compound & space group & system & experiment & theory & result \\
\hline
tellurium(VI) oxide & No. 167 & +1.2% (0001) biaxial strain & unstrained TeO3 (R-3c): volume = 11.27 Å³/atom (diffraction) & PBEsol & volume 12 Å³ per atom \\
Ag$_{2}$CdSe$_{4}$ & No. 88 & external pressure of 6 GPa & - & HSEsol & theoretical minimum direct energy gap 1.183 eV \\
TiSi3C4 & P-4m2 & - & - & M08-SO & theoretical band-gap energy 4.4 eV \\
ordered In$_{0.5}$Ga$_{0.5}$As$_{0.75}$Sb$_{0.25}$ & No. 156 & +1% (0001) biaxial strain & - & PET-OMat-S (machine-learned potential) & strain energy 1.638 meV/atom; direction-averaged in-plane stress σ$_{ip}$ (positive for tension) 0.919 GPa \\
LaZrNO$_{2}$ & No. 24 & - & - & SevenNet-0 (machine-learned potential) & E$_{form}$ -2.8 eV/atom \\
Rb$_{2}$SnF$_{2}$Cl$_{4}$ & No. 12 & - & - & HSE06 & mean Sn-site bond distance (CN = 2) 1.979 angstrom \\
MnGa$_{2}$S$_{2}$Se$_{2}$ & No. 1 & - & - & r²SCAN+rVV10 & max. atomic spin moment m$_{s}$ 4.342 μ_B \\
LiZrRuSb & F-43m & - & - & HSE06 & E$_{form}$ -0.8 eV/atom \\